Calculated properties

| Compound | Symmetry | Case | measured | Functional | Volume [Å³ per atom] |
|---|---|---|---|---|---|
| tetragonal Cd4MgSe2Te3 | I-4m2, #119 | - | - | r2SCAN+SOC | 32 |
| Pt2TlS3 | P-3m1 | -1.5% biaxial strain in the (0001) plane | - | PBE | 23 |
| rhombohedral VCo2Ca7O12 | R32, #155 | - | - | PBE+U | 12 |
| orthorhombic PdPtSi2 | Pmn21, #31 | - | - | PET-MAD-S 1.6 (machine-learned potential) | 15 |
| tetragonal IrMn3N | P-4m2, #115 | -0.8% uniaxial strain along [100] | unstrained IrMn3N (Pm-3m): volume = 11.98 Å³/atom (diffraction) | SevenNet-l3i5 (machine-learned potential) | 12 |
| cubic TiZrSn2O6 | Fm-3m, #225 | - | - | LDA | 13 |
| GaSBr | Pmmn | - | - | rev-vdW-DF2 | 23 |
| trigonal MgHgS2 | P3m1, #156 | - | - | BLYP | 27 |
| rutile germanium oxide | P42/mnm, #136 | -1% biaxial strain in the (001) plane | unstrained GeO2 (P42/mnm): volume = 9.22 Å³/atom (diffraction) | revTPSS | 9 |
| trigonal Mg3SSeTe | P3m1, #156 | at 0.5 GPa | - | PET-MAD-S 1.6+D3(BJ) (machine-learned potential) | 27 |
| zinc-blende tin monocarbide | - | -0.8% uniaxial strain along [110] | - | PBEsol+D3(BJ) | 16 |
| rhombohedral Bi3Mn2Sb3O14 | R-3m, #166 | - | - | PBE+U | 13 |
| tetragonal Zr4TiO10 | I4/mmm, #139 | - | - | PBEsol | 11 |
| cinnabar-type mercuric telluride | - | at 3 GPa | HgTe (F-43m) at ambient pressure: volume = 33.50 Å³/atom (diffraction) | PW91 | 28 |
| orthorhombic ZrPbSc2O6 | Pmn21, #31 | - | - | MACE-MPA-0 (machine-learned potential) | 13 |
| hexagonal yttrium (Y) | P63/mmc, #194 | at 6 GPa | - | PBEsol | 28 |
| rhombohedral SnTiN2 | R-3m, #166 | at 7.5 GPa | - | MACE-MPA-0 (machine-learned potential) | 12 |
| cubic carbon (C) | Fd-3m, #227 | - | volume = 5.67 Å³/atom (303 K, diffraction) | LDA | 6 |
| BaLi9Co2 | P6/mmm | - | - | PBEsol | 18 |
| rhombohedral Al3Pd4Ge | R3, #146 | - | - | r2SCAN | 15 |
| orthorhombic ZnCuF3 | Cmcm, #63 | at 16 GPa | - | PBE | 10 |
| beta-magnesium diphosphate | C2/m, #12 | -0.8% biaxial strain in the (001) plane | unstrained Mg2P2O7 (C2/m): volume = 10.69 Å³/atom (diffraction) | PBEsol | 11 |
| TlF | Fm-3m | - | TlF (Pma2): volume = 20.52 Å³/atom (diffraction) | SevenNet-0 (machine-learned potential) | 23 |
| tetragonal Cu4Ni3 | I4/mmm, #139 | at 12 GPa | - | EAM (force field) | 11 |
| monoclinic PtTi3Si4 | Pm, #6 | - | - | PET-OMAD-S (machine-learned potential) | 14 |
| orthorhombic GeZrS3O | Amm2, #38 | - | - | PBE | 19 |
| trigonal ZrHf4Se10 | P-3m1, #164 | - | - | PBE+D3(BJ) | 24 |
| hexagonal Ti3Mg2O8 | P63mc, #186 | - | - | PBE | 11 |
| tetragonal Ru2PbSrO6 | I-42m, #121 | -1% biaxial strain in the (110) plane | - | PBEsol | 12 |
| orthorhombic disilicon dinitride oxide (Si2N2O) | Cmc21, #36 | - | volume = 11.70 Å³/atom (diffraction) | LDA | 12 |
| 3R-molybdenum(IV) sulfide | - | +1.6% uniaxial strain along [11-20] | unstrained MoS2 (R3m): volume = 17.73 Å³/atom (diffraction) | PET-OMAD-S+D3(BJ) (machine-learned potential) | 16 |
| tetragonal Si5C | I-4m2, #119 | - | - | PBEsol | 16 |